DFT results

HSE06 predicts that Ti2Nb2VFe [C2/m] has an energy of formation of 0.19 eV/atom. HSE06 gives B<sub>2</sub>MgO<sub>6</sub>Si [R-3, no. 148] a computed smallest direct gap of 8.035 eV. HISS predicts that B11 TiAg [P4/nmm] (+2.4% uniaxial strain along [110], other dimensions held) has a density of states within about 0.2 eV of the Fermi level of 0.297 states/eV per atom, a mean Fermi velocity of 4.428 10⁵ m/s, an energy relative to the unstrained cell of 4.450 meV/atom and a uniaxial stress, positive in tension of 3.401 GPa. PBEsol predicts that W2Ti2CuAl3 [P4mm] (remark: without LO-TO splitting) has a top optical phonon of 371 cm-1. vdW-DF-cx gives zinc-blende GeSi (+4.5% shear strain between [001] and [110]) an energy relative to the unstrained cell of 9.274 meV/atom and a shear stress of 3.056 GPa. r2SCAN+D3(BJ)-ATM gives Ruddlesden–Popper O<sub>7</sub>Sr<sub>3</sub>Ti<sub>2</sub> [I4/mmm, no. 139] (+1.6% biaxial strain in the (001) plane) an energy relative to the unstrained cell of 6.218 meV/atom and a mean in-plane stress, positive in tension of 4.696 GPa. r2SCAN gives Cu<sub>2</sub>HfZr [P4mm, no. 99] a phonon-limited resistivity at 300 K of 19.5 μΩ cm. rSCAN predicts that HfGeAs [P4/nmm] has an energy of formation of -0.73 eV/atom. PBEsol predicts that t-lanthanum vanadate has a mean lattice thermal conductivity at 300 K of 7.679 W/(m K), a lattice thermal conductivity across the c axis at 300 K of 6.781 W/(m K), a lattice thermal conductivity along the c axis at 300 K of 9.475 W/(m K) and a mean lattice thermal conductivity at 300 K with a single isotope of each element of 7.685 W/(m K). r2SCAN predicts that scheelite-type yttrium orthovanadate [I4<sub>1</sub>/a, no. 88] (+1% uniaxial strain along [001]) (remark: without LO-TO splitting) has a top optical phonon of 846 cm-1. Measurements on unstrained YVO4 (I41/a) find a highest zone-centre phonon of 829.4 cm⁻¹ (Raman scattering). PBEsol gives FeZn<sub>3</sub>Zr<sub>2</sub> [R-3m, no. 166] a lattice constant a of 5.069 Å, a lattice constant c of 12.48 Å, a density of 7.794 g/cm³ and a mean distance to the nearest neighbour of 2.672 Å. r2SCAN gives Ta<sub>3</sub>W<sub>2</sub>Zr [P4/mmm, no. 123] a lattice constant a of 3.256 Å, a lattice constant c of 10.19 Å, a density of 15.40 g/cm³, a mean distance to the nearest neighbour of 2.806 Å, a shortest distance from Ta to its first shell of neighbours of 2.748 Å and a longest distance from Ta to its first shell of neighbours of 3.256 Å. PBEsol predicts that Br<sub>2</sub>ClK [R-3m, no. 166] has an energy of mixing from KBr3 and KCl3 in the R-3m structure of 60.77 meV/atom. LDA predicts that C40 vanadium disilicide (-1% biaxial strain in the (11-20) plane) has a computed band gap of 0.00 eV. Experimentally, unstrained VSi2 (P6222) has a band gap of 0 eV (a metal, no gap). SCAN+rVV10 gives praseodymium chromite [R-3c, no. 167] a volume of 11.4 Å³/atom. In the lab, PrCrO3 (Pm-3m) shows a volume of 11.77 Å³/atom (diffraction). LDA gives Pt3Au2 [R-3m] (+4.5% shear strain between [11-20] and [0001]) a computed band gap of 0.00 eV. PBEsol predicts that Nb<sub>3</sub>Ni [Pm-3n, no. 223] has a phonon-limited resistivity at 300 K of 113.0 μΩ cm. r2SCAN+rVV10 predicts that high-temperature hexagonal barium aluminate (-0.75% uniaxial strain along [1-100]) has an energy relative to the unstrained cell of 0.295 meV/atom and a uniaxial stress, positive in tension of -0.854 GPa. mBEEF predicts that SSe<sub>2</sub>Sn<sub>3</sub>Te<sub>3</sub> [P3m1, no. 156] has a density of states within about 0.2 eV of the Fermi level of 0.459 states/eV per atom. GW (G₀W₀@r2SCAN) gives Cl<sub>2</sub>CsILi<sub>2</sub> [P2<sub>1</sub>/m, no. 11] a computed smallest direct gap of 7.494 eV. HSE06 predicts that PdPt<sub>2</sub>Si [Fmmm, no. 69] (on the lattice of Pt2PdAl) has a density of states within about 0.2 eV of the Fermi level of 0.167 states/eV per atom. PBEsol predicts that RuAuBi2O6 [R3] has a density of 9.618 g/cm³, a mean distance to the nearest neighbour of 2.053 Å, a lattice constant a of 5.790 Å, a lattice constant c of 14.49 Å and a mean distance from the Au site to its 3 nearest neighbours of 2.184 Å. HSE06 gives LuO<sub>8</sub>Ta<sub>2</sub>Y [P2, no. 3] (on the lattice of LaYTa2O8) a computed smallest direct gap of 5.997 eV. MS2 gives Si<sub>3</sub>Sn [P3m1, no. 156] (-3% uniaxial strain along [0001], other dimensions held) an energy relative to the unstrained cell of 13.06 meV/atom and a uniaxial stress, positive in tension of -6.076 GPa.